Simulation summary

compound & space group & system & lab value & method & remark & result \\
\hline
CoCu$_{2}$Sr$_{2}$O$_{2}$S$_{2}$ & No. 139 & - & ordered moment = 3.81 μB (for Co, powder neutron diffraction) & LDA & - & density of states within about 0.2 eV of the Fermi energy 0.416 states/eV per atom; spin polarisation near the Fermi level -68.97 %; maximum atom-resolved spin moment 1.496 Bohr magnetons \\
D019 AlLa$_{3}$ & - & - & - & LDA & - & density of states within about 0.2 eV of the Fermi energy 1.205 states/eV per atom \\
IrNa$_{2}$O$_{4}$ & No. 12 & - & - & TASK & - & density of states within about 0.2 eV of the Fermi energy 0.502 states/eV per atom; spin polarisation near the Fermi level 99.97 %; maximum atom-resolved spin moment 0.506 Bohr magnetons \\
Ta$_{2}$Y$_{2}$C$_{3}$ & No. 12 & - & - & PBEsol & - & density of states within about 0.2 eV of the Fermi energy 0.476 states/eV per atom; G$_{VRH}$ 115.2 GPa; aggregate Young's modulus Y (VRH) 279.7 GPa; Poisson's ratio ν$_{H}$ in the Hill approximation 0.214; aggregate compressional wave velocity V$_{P}$ 5.930 km/s; v$_{t}$ (polycrystal) 3.577 km/s \\
U2N2Te & I4/mmm & (101) surface, 7.3 Å film & - & r²SCAN & - & density of states within about 0.2 eV of the Fermi energy 0.474 states/eV per atom; spin polarisation near the Fermi level 100 %; maximum atom-resolved spin moment 2.051 Bohr magnetons \\
Ag$_{4}$Zr & - & film with its surfaces parallel to the (110) planes, about 14 Å thick ({210} on the underlying cubic axes), with Au for the outermost Ag & - & MVS & - & density of states within about 0.2 eV of the Fermi energy 0.408 states/eV per atom \\
GaPdZr$_{2}$ & No. 123 & - & - & r²SCAN & - & density of states within about 0.2 eV of the Fermi energy 0.674 states/eV per atom \\
MoSi$_{2}$ & No. 62 & (001) surface, 12.5 Å film & - & BLYP & - & density of states within about 0.2 eV of the Fermi energy 0.218 states/eV per atom \\
PdRhLaP$_{2}$ & - & film with its surfaces parallel to the (100) planes, about 8 Å thick (on the ordered crystal's own axes) & - & HSE06 & - & density of states within about 0.2 eV of the Fermi energy 0.431 states/eV per atom \\
PdPt$_{5}$Ge$_{2}$Si & No. 38 & (010) surface, 5.7 Å film & - & PBEsol & - & density of states within about 0.2 eV of the Fermi energy 0.535 states/eV per atom \\
MoVPtSe$_{6}$ & No. 8 & nanosheet, 2 layers & - & r²SCAN+rVV10+SOC & - & density of states within about 0.2 eV of the Fermi energy 0.409 states/eV per atom \\
AlZn & No. 123 & (110) surface, 9.9 Å film & - & PBEsol & - & density of states within about 0.2 eV of the Fermi energy 0.378 states/eV per atom \\
Hf2MoZn2 & Cmmm & - & - & rev-vdW-DF2 & - & density of states within about 0.2 eV of the Fermi energy 0.822 states/eV per atom \\
ScPtPdIn & F-43m & (110) surface, 9.2 Å film & - & PBEsol & doubtful & density of states within about 0.2 eV of the Fermi energy 0.495 states/eV per atom \\
Bi$_{6}$AuPd$_{3}$Sb$_{2}$ & No. 148 & (0001) surface, 11.9 Å film & - & HSE06 & - & density of states within about 0.2 eV of the Fermi energy 0.492 states/eV per atom \\
TaFr$_{2}$Cl$_{6}$ & No. 225 & (111) surface, 12.0 Å film & - & PBEsol & - & density of states within about 0.2 eV of the Fermi energy 1.272 states/eV per atom \\